Formula  Symmetry  Case  Theory  Remark  Result  measured
LaAlTa2O8  C2  -  DFT-HSE06  -  calculated band gap 4.97 eV  -
AgBr  -  ultrathin sheet  DFT-PBE  -  electron affinity 4.46 eV  -
CsAuTe  Pmma  -2.4% biaxial strain in the (001) plane  HSE06@PBE  -  calculated smallest direct gap 1.712 eV  -
ordered Ga0.75Al0.25P0.5As0.5  Pm  +1.6% biaxial strain in the (001) plane  DFT (LDA)  -  volume 21.5 Å³ per atom  -
FeCoPdNi  Pmmm  +3% biaxial strain in the (100) plane  DFT-r2SCAN  -  net moment 1.47 μB per atom  unstrained Fe0.25Co0.25Ni0.25Pd0.25 (alloy, Fm-3m): saturation moment per atom = 1.458 μB (50 K, isothermal magnetization curve)
PbSrPt2O6  P-6m2  -  DFT-r2SCAN  -  density 9.107 g/cm³; mean distance to the nearest neighbour 2.172 Å; lattice constant a 5.443 Å; lattice constant c 5.551 Å; mean distance from the Pb site to its 6 nearest neighbours 2.722 Å  -
PI3  R-3  -  DFT (LDA)  doubtful  mean electron mass 1.35 electron masses  -
GeSi2  C2/m  -3% biaxial strain in the (001) plane  GFN1-xTB (tight binding)  -  lowest optical phonon at the zone centre (negative if imaginary) 79.93 cm⁻¹  -
sulvanite Cu3NbS4  -  -  GW (G0W0@PBE)  -  calculated smallest direct gap 2.876 eV  -
ordered Hf0.75Zr0.25O2  Amm2  +1.6% biaxial strain in the (001) plane  DFT-PBE  doubtful  energy relative to the unstrained cell 9.375 meV/atom  -
TaNbS5  Pm  -  DFT-PBE  -  volume 24.7 Å³ per atom  -
LaAuCdCu  F-43m  at 8 GPa  r2SCAN+rVV10  -  density of states within about 0.2 eV of the Fermi level 0.807 states/eV per atom; mean Fermi velocity 4.902 10⁵ m/s  -